We ran DFT-PBEsol on α-quartz-type gallium arsenate (uniaxial ε_[11-20] = -2.4%, ε⊥ = 0) (remark: doubtful) and found that its directionally averaged hole effective mass (harmonic mean) is 5.491 m_e. When ordered InGa0.5Al0.5Se3 (space group Cm) is calculated with HSE06@PBE, the calculated minimum vertical band gap is 1.360 eV. We ran DFT-PBEsol on AlB3P4 (space group P-43m) and found that its calculated band-gap energy is 0.81 eV. When ordered MnSe0.5Te0.5 (space group P-6m2) is calculated with DFT (LDA), the formation enthalpy is -0.02 eV atom⁻¹. When Ni3Al (space group Fm-3m) (at 12 GPa) is calculated with EAM (force field), the wavenumber of the lowest-lying optical phonon at the Brillouin zone centre (negative if imaginary) is 248.4 1/cm. When Ga2InN3 (space group P-3m1) (uniaxial strain ε = -2% along [11-20]) is calculated with PET-OMat-S+D3(BJ) (machine-learned potential), the E(ε) − E(0) is 4.127 meV per atom and the longitudinal stress in uniaxial tension (+) or compression (−) is -6.243 GPa. In experiments on Bi (R-3m), the volume is 35.39 Å³/atom (diffraction). When simple cubic bismuth is calculated with MACE-MPA-0 (machine-learned potential), the cell volume per atom is 35.1 Å3/atom. We ran DFT-PBE on HfVSi4 (space group Amm2) (+4.5% shear, axes [100] and [010]) and found that its ⟨dNN⟩ is 2.488 angstrom, its smallest first-neighbour distance of silicon is 2.403 angstrom and its longest center-to-vertex distance in the Si coordination polyhedron is 2.986 angstrom. When a two-dimensional structure of ScTeCl is calculated with DFT-r2SCAN (remark: doubtful), the b is 6.207 angstrom. When NaMnVF6 (space group P4_2nm) is calculated with PBE+U, the a is 4.964 angstrom and the c-axis length is 9.884 angstrom. We ran DFT-PBEsol on RhNi (space group R-3m) and found that its DOS near EF (about ±0.2 eV) is 1.752 states/eV per atom, its average Fermi velocity is 3.162 10⁵ m/s, its spin polarization near the Fermi level is -20.29 % and its largest atomic spin magnetic moment is 0.704 μB. When ordered Ag3CrO4Br0.5Cl0.5 (space group P4mm) (uniaxial strain ε = -2% along [100]) is calculated with DFT (LDA), the cell volume per atom is 14.8 Å3/atom. When Ga2AsSb (space group Pmm2) (-2.4% biaxial strain in the (100) plane) is calculated with DFT-PBE, the cell volume per atom is 25.9 Å3/atom. We ran PET-OMat-S (machine-learned potential) on Ba2PbHf3O9 (space group P4/mmm) (+1.5% biaxial strain in the (110) plane) and found that its E(ε) − E(0) is 6.348 meV per atom and its mean in-plane normal stress in the tension-positive convention is 4.492 GPa. When ordered Ba0.5Sr0.5TiO3 (space group Fm-3m) (uniaxial strain ε = +1.5% along [111]) is calculated with rigid-ion Morse (force field), the cell volume per atom is 12.6 Å3/atom. As measured, Ge3N4 (Fd-3m) has a shear modulus of 141 GPa (γ, spinel, nanoindentation). When gamma-Ge3N4 (space group Fd-3m) is calculated with PET-OMat-S (machine-learned potential), the G_VRH is 159.2 GPa, the E_Hill is 381.1 GPa, the C11 is 351.1 GPa, the C12 is 138.8 GPa, the C44 is 208.8 GPa and the νH is 0.197. We ran DFT (LDA) on Sc2InN3 (space group P-3m1) (biaxial ε∥ = -2%, (10-10) plane) and found that its calculated band-gap energy is 0.63 eV. We ran DFT-PBE on Sr2CP2Cl2 (space group C2/m) (biaxial ε∥ = -1%, (001) plane) and found that its calculated band-gap energy is 1.59 eV. We ran PET-MAD-S 1.6 (machine-learned potential) on ordered Hf0.5Ti0.5N (space group R3m) and found that its wavenumber of the lowest-lying optical phonon at the Brillouin zone centre (negative if imaginary) is 136.6 1/cm. We ran DFT-PBEsol on NaAuH2O2 (space group Pm) (under 12 GPa) (remark: doubtful: the cell's symmetry or starting geometry may have kept it from a lower structure) and found that its a is 3.037 angstrom, its b is 3.533 angstrom, its c-axis length is 5.290 angstrom, its crystal density is 7.680 g/cm^3, its ⟨dNN⟩ is 1.385 angstrom and its smallest first-neighbour distance of oxygen is 0.985 angstrom. We ran DFT-PBE on VNb2N3 (space group Immm) and found that its cell volume per atom is 10.2 Å3/atom. We ran PBEsol+D3 on ordered Mg0.4Cd0.2Zn0.4O (space group R3m) (R3m atomic arrangement with 30% mixed pairs) and found that its electron effective mass m* is 0.22 m_e. We ran HSE06@PBE on ZnSnAl4O8 (space group C2/m) (biaxial ε∥ = +1.5%, (001) plane) and found that its calculated minimum vertical band gap is 2.125 eV. We ran MACE-MPA-0 (machine-learned potential) on ordered Hf0.5Ti0.5S2 (space group P2_1/m) (remark: without LO-TO splitting) and found that its highest optical phonon frequency at Γ is 326 1/cm.